Calculated properties

Measurements on bulk AgGaSe2 (chalcopyrite, I-42d) find a band gap of 1.82 eV. Calculations on the (110) face of chalcopyrite AgGaSe2 (4.3 Å thick film) with HSE06@PBE yield a calculated E_g (direct) of 3.308 eV.
With DFT (PBE), we obtain for LiAg3Br4 in C2/m, no. 12 a calculated E_g (direct) of 1.247 eV.
Calculations on InAlO3 in P63/mmc, no. 194 with DFT (PBEsol) yield a calculated E_g (direct) of 2.596 eV.
With DFT (PBE), we obtain for the (001) surface of KAgSiO3 in C2/c (10.0 Å film) a calculated E_g (direct) of 2.424 eV.
In the lab, bulk Si3N4 (γ, spinel, Fd-3m) shows a band gap of 5.05 eV. Calculations on the (0001) face of β-Si3N4 in P63/m, no. 176 (4.4 Å thick film) with hybrid DFT (HSE06) yield a calculated E_g (direct) of 2.522 eV.
As measured, ZnTa2O6 (Pbcn) has a band gap of 4.36 eV. With HSE06@PBE, we obtain for ZnTa2O6 in C2, no. 5 a calculated E_g (direct) of 6.026 eV.
When BiInS3 (Pnma) is measured, the band gap is 1.3 eV (film, 500 nm, optical absorption). Calculations on the (010) face of BiInS3 in P21/m, no. 11 (7.7 Å thick film) with HSE06@PBE yield a calculated E_g (direct) of 2.623 eV.
In experiments on MgGeN2 (Pna21), the band gap is 4.28 eV (film, optical transmittance). With DFT (PBEsol), we obtain for the (11-20) face of MgGeN2 in P3m1, no. 156 (4.8 Å thick film) a calculated E_g (direct) of 0.869 eV.
With HSE06@PBE, we obtain for a (110) film of HgTe (about 14 Å thick, with Se for the outermost Te) a calculated E_g (direct) of 0.499 eV.
Calculations on the (100) face of Pb4SnSe5 in I4/mmm, no. 139 (4.3 Å thick film) with DFT (PBE) yield a calculated E_g (direct) of 1.431 eV.
Measurements on bulk GaP (zincblende, F-43m) find a smallest direct gap of 2.8 eV (Γ15v to Γ1c). Calculations on the (110) face of 3C-GaP (11.7 Å thick film) with hybrid DFT (HSE06) yield a calculated E_g (direct) of 2.518 eV.
When Bi2Te3 (R-3m) is measured, the smallest direct gap is 0.18 eV. With hybrid DFT (HSE06), we obtain for Bi2Te3 in R-3m a calculated E_g (direct) of 0.555 eV.
Experimentally, bulk HfO2 (phase not stated) has a smallest direct gap of 5.9 eV. Calculations on the (010) face of ferroelectric orthorhombic HfO2 (15.2 Å thick film) with HSE06@PBE yield a calculated E_g (direct) of 5.340 eV.
In experiments on PbSe (Fm-3m), the smallest direct gap is 0.29 eV (rocksalt, 300 K). With rVV10, we obtain for rock-salt PbSe a calculated E_g (direct) of 0.316 eV.
Calculations on Al3P2As in Imm2, no. 44 with HSE06@PBE yield a calculated E_g (direct) of 2.300 eV.
With DFT (PBE), we obtain for the (100) face of orthorhombic BiF3 (9.8 Å thick film) a calculated E_g (direct) of 4.468 eV.